Crystal  Space group  Case  Functional  Result  experiment
zirconium diselenide  No. 186  freestanding sheet, 1 layer  rev-vdW-DF2  theoretical minimum direct band gap 1.080 eV  bulk ZrSe2 (P-3m1): smallest direct gap 1.61 eV
Na2LiRhH6 (sodium lithium rhodium hydride)  No. 225  -  HSEsol  theoretical minimum direct band gap 4.617 eV  -
Ba2ThAg2Se5  C2/m  (010) surface, 4.3 Å film  HISS  theoretical minimum direct band gap 3.072 eV  -
HfSi2C3  No. 44  (100) surface plane, 4.8 Å film  r²SCAN+D3(BJ)  theoretical minimum direct band gap 0.263 eV  -
ordered Mg0.5Cd0.5Te  No. 160  (11-20) surface plane, 11.4 Å film  HSE12  theoretical minimum direct band gap 2.831 eV  -
GaAl2N3 (gallium aluminum nitride)  No. 119  -  HSE06 hybrid DFT  theoretical minimum direct band gap 4.573 eV  GaAl2N3 (alloy, P63mc): band gap 4.87 eV (film, optical transmittance and reflectance)
NaSnF2Cl  P21/m  (010) surface, 9.9 Å film  r2SCAN meta-GGA  theoretical minimum direct band gap 4.237 eV  -
Al3BN2P2  P3m1  (11-20) surface, 4.9 Å film  HSE06 hybrid DFT  theoretical minimum direct band gap 2.219 eV  -
KIrSe2 (potassium iridium selenide)  No. 166  (11-20) surface plane, 7.7 Å film  N12-SX  theoretical minimum direct band gap 1.297 eV  -
RaCa2As2 (radium calcium arsenide)  No. 164  (11-20) surface plane, 9.7 Å film  HISS  theoretical minimum direct band gap 1.749 eV  -
SrHSBr  No. 186  (11-20) surface plane, 4.7 Å film  HSE06 hybrid DFT  theoretical minimum direct band gap 4.821 eV  -
lithium chloride  No. 194  (10-10) surface plane, 12.3 Å film  HSE12s  theoretical minimum direct band gap 7.062 eV  bulk LiCl (rock-salt, Fm-3m): band gap 9.5 eV (approximate)
Si3Ge2Sn  Cm  (010) surface, 4.0 Å film, hydrogen-capped  sX-LDA  theoretical minimum direct band gap 2.261 eV  -
CdHg2S3 (cadmium mercury sulfide)  No. 119  (100) surface plane, 8.3 Å film  HISS+SOC  theoretical minimum direct band gap 2.169 eV  -
CaLa2ThN4 (calcium lanthanum thorium nitride)  No. 139  (100) surface plane, 5.1 Å film  HSEsol  theoretical minimum direct band gap 1.799 eV  -
HgRb2GeSe4  No. 82  (100) surface plane, 11.6 Å film  N12-SX  theoretical minimum direct band gap 2.204 eV  -
Ga4AlPSb4  R3m  (11-20) surface, 6.4 Å film  HSE06 hybrid DFT  theoretical minimum direct band gap 0.845 eV  -
SrO2  Cmcm  -  HSE06 hybrid DFT  theoretical minimum direct band gap 4.817 eV  -
RbAgF2 (rubidium silver fluoride)  No. 166  (10-10) surface plane, 11.8 Å film  DFT (PBEsol)  theoretical minimum direct band gap 1.022 eV  -
ordered PbSe0.8Te0.2  No. 71  (100) surface plane, 8.7 Å film  r2SCAN meta-GGA  theoretical minimum direct band gap 1.092 eV  -
Bi2Se2Te  No. 160  freestanding sheet, 2 layers  HSE06+D3  theoretical minimum direct band gap 0.887 eV  bulk Bi2Se2Te (alloy, R-3m): band gap 0.25 eV (ARPES at 10-80 K)
KAuSe  Cmcm  (100) surface, 9.7 Å film  HSE06 hybrid DFT  theoretical minimum direct band gap 2.570 eV  -
Li2CdGeS4  Pmn21  (110) surface, 10.2 Å film  HSEsol  theoretical minimum direct band gap 3.679 eV  bulk Li2CdGeS4 (Pmn21): band gap 3.15 eV
zirconium tetrafluoride  No. 14  (001) surface plane, 7.7 Å film  DFT (PBEsol)  theoretical minimum direct band gap 5.009 eV  -
Bi2ScS4Cl  No. 12  (010) surface plane, 3.9 Å film  r2SCAN meta-GGA  theoretical minimum direct band gap 2.707 eV  -
AgTlO2 (silver thallium oxide)  No. 166  (11-20) surface plane, 3.4 Å film  HSE06 hybrid DFT  theoretical minimum direct band gap 1.987 eV  -
HfZrS2Se2  C2/m  -  HSE03  theoretical minimum direct band gap 1.312 eV; harmonic mean of the directional hole effective masses 0.672 m_0  -
NaCa3Bi2H (sodium calcium bismuth hydride)  No. 71  -  r2SCAN meta-GGA  theoretical minimum direct band gap 1.579 eV  -
YAgS2 (yttrium silver sulfide)  No. 156  -  DFT-LDA  theoretical minimum direct band gap 1.939 eV  -
RbSnInCl6  P312  (11-20) surface, 3.5 Å film  optB88-vdW  theoretical minimum direct band gap 2.917 eV  -
In3Al2PAs4  Imm2  -  HSE06 hybrid DFT  theoretical minimum direct band gap 1.351 eV  -
LiBeN (lithium beryllium nitride)  No. 14  (001) surface plane, 4.7 Å film  HISS  theoretical minimum direct band gap 3.053 eV  -